Calculated properties

BiSiF6 [C2/m] by r²SCAN+rVV10 => magnetization M 0.00 μB/atom
tetragonal LuRhPdGe2 [I-4m2, tetragonal] by PBEsol, at 300 K with vibrations => PBEsol volume at 300 K including vibrational effects 17.21 Å³ per atom
cubic germanium telluride by DFT (r2SCAN) => theoretical EP at the smallest direct gap 13.12 eV, theoretical absorption onset relative to the band gap 0.01 eV
orthorhombic Na2NiO2 [Immm, orthorhombic] by r²SCAN+rVV10 => atomic volume 12.0 Å³ per atom [experiment: Na2NiO2 (Cmc21): volume = 11.84 Å³/atom (diffraction)]
AgPbO2 [R-3m] by DFT (r2SCAN) => net transport spin polarization along the majority-spin direction 0.0 %, minimum directional plasma frequency 3.65 eV, ħω_p (largest principal component) 4.19 eV, ρ × λ 13.8 10⁻¹⁶ Ω m², resistivity–mean free path product along the most favorable axis 12.9 10⁻¹⁶ Ω m², ρ × λ (worst-case axis) 16.0 10⁻¹⁶ Ω m²
trigonal BaSr2Cu6Al3 [P-3m1, trigonal] by DFT (r2SCAN) => mass per unit volume 4.93 g/cm3, signed distance to the hull of all other phases (positive above) -5 meV per atom, atomisation energy per atom 3.57 eV per atom, electronic DOS g(EF) 0.45 per eV per atom
NaB2F7 [C2/c] by r²SCAN+rVV10 => mass per unit volume 2.21 g/cm3, signed distance to the hull of all other phases (positive above) 8 meV per atom, atomisation energy per atom 5.12 eV per atom
orthorhombic MgAu2 [Cmcm, orthorhombic] by DFT (r2SCAN) => atomic volume 17.4 Å³ per atom
orthorhombic SrCu2SiSe4 [I222, orthorhombic] by DFT-PBE => E_f -0.72 eV per atom
orthorhombic PbIn2Se4 [Cccm, orthorhombic] by r²SCAN+rVV10, averaged at 300 K => ⟨mh*⟩ 1.03 m_0
rhombohedral AlGeSe [R-3m, rhombohedral] by hybrid DFT (HSE06) => theoretical minimum direct energy gap 1.45 eV
Th3BeSi3H2 [P-62m] by DFT (r2SCAN) => E_f -0.54 eV per atom
rhombohedral BeTi3N4 [R3m, rhombohedral] by r²SCAN+rVV10, for the best-conducting or the mean polarisation => energy of the first plasmon for the polarisation of highest conductivity or averaged over polarisations 1.95 eV
cubic YThH6 [Pm-3, cubic] by anisotropic Eliashberg theory in PBEsol => anisotropic Eliashberg Tc 0.2 K
tetragonal BaCu2GeAs [I4mm, tetragonal] by DFT-PBEsol => electrical resistivity at 300 K 33.8 μΩ cm
orthorhombic BaTh2Se6 [Immm, orthorhombic] by r²SCAN+rVV10, for the best-conducting or the mean polarisation (remark: above a zero of ε1 at 2.29 eV that is too damped to count) => energy of the first plasmon for the polarisation of highest conductivity or averaged over polarisations 10.83 eV
D023 hafnium trialuminide by phonons alone in r²SCAN, at 300 K => electron λ_mfp (300 K, r2SCAN) 17.0 nm
TlWO2F3 [P21] by DFT (r2SCAN) => atomic volume 16.5 Å³ per atom
tetragonal PbBI5 [P4/n, tetragonal] by hybrid DFT (HSE06) => theoretical band gap Eg 2.47 eV
tetragonal ThCoSi3 [I4mm, tetragonal] by DFT (r2SCAN) => phonon-limited resistivity at 300 K along the most conductive direction (r2SCAN) 20.03 μΩ cm, resistivity anisotropy ρ_max/ρ_min (r2SCAN) 2.54, electrical resistivity due to phonon scattering at 77 K, calculated with Ziman's formula and the r2SCAN functional 2.90 μΩ cm, r2SCAN relative temperature coefficient of the electron-phonon resistivity, d(ln ρ)/dT, at 300 K 0.395 % per K, Drude relaxation time at 300 K (r2SCAN) 13.9 fs, intraband plasma energy at the r2SCAN level 3.75 eV
half-Heusler TaFeSb [F-43m, cubic] by PET-OMAD, quasi-harmonic to first order (on a structure that the potential relaxed and DFT didn't) => average linear thermal expansion coefficient at 300 K (machine-learning potential) 6.3 10⁻⁶/K, average linear CTE (300–1000 K, MLIP) 6.7 10⁻⁶/K, Grüneisen γ (300 K, ML potential) 1.50, linear thermal expansion coefficient along the a axis at 300 K from a machine-learning potential 6.3 10⁻⁶/K, b-axis CTE at 300 K (ML potential) 6.3 10⁻⁶/K, αc (300 K, MLIP) 6.3 10⁻⁶/K
Tl3NbO4 [P63] by DFT (r2SCAN) => E_f -1.73 eV per atom
olivine-type NaYGeO4 by DFT (r2SCAN) => high-frequency dielectric constant 3.07, frequency of the lowest-lying optic mode at the zone centre 76 cm^-1, maximum phonon frequency ω_max at Γ (with NAC) 854 cm^-1, lowest polar transverse optical phonon frequency ωTO 163 cm^-1, static birefringence 0.37
rhombohedral pyrochlore La3Zn2Sb3O14 by DD-r²SCANH with spin-orbit coupling => DD-r2SCANH minimum direct gap minus fundamental gap 0.00 eV
tetragonal CaSc4P4 [I4/mmm, tetragonal] by DFT (r2SCAN) => magnetization M 0.06 μB/atom
tetragonal thallium pertechnetate by DFT (r2SCAN) => mass per unit volume 5.66 g/cm3, signed distance to the hull of all other phases (positive above) -123 meV per atom, atomisation energy per atom 4.75 eV per atom
cubic MgCuGe [F-43m, cubic] by DFT (r2SCAN) => lowest principal plasma energy 7.10 eV, integrated solar absorptance A_sol of an optically flat surface 30 %, −ε1/ε2 at 800 nm 3.99, reflectance R at λ = 800 nm 89 %, visible light transmission (VLT) at 10 nm film thickness 82 %, reflectance difference between polarizations at 800 nm 0 points
orthorhombic NaAuSe [Cmcm, orthorhombic] by r²SCAN, of the electrons alone => n 2.360
triclinic CoCrF6 [P-1, triclinic] by r²SCAN+U => E_f -2.59 eV per atom
zinc blende gallium phosphide [F-43m, cubic] by hybrid DFT (HSE06) => atomic volume 20.4 Å³ per atom [experiment: volume = 20.24 Å³/atom (diffraction)]
BaSr4O5 [I4/mmm] by r²SCAN+rVV10 with independent particles and HSE06's gap => ion-clamped dielectric constant within the independent-particle approximation (IPA) 3.43, Abbe no. 34.7, variation of the optical absorption onset with polarisation 0.50 eV, optical absorption coefficient α at 589 nm 0.00 per μm
tetragonal TlSn2Cl5 [I4/mcm, tetragonal] by r²SCAN+rVV10 => atomic volume 27.1 Å³ per atom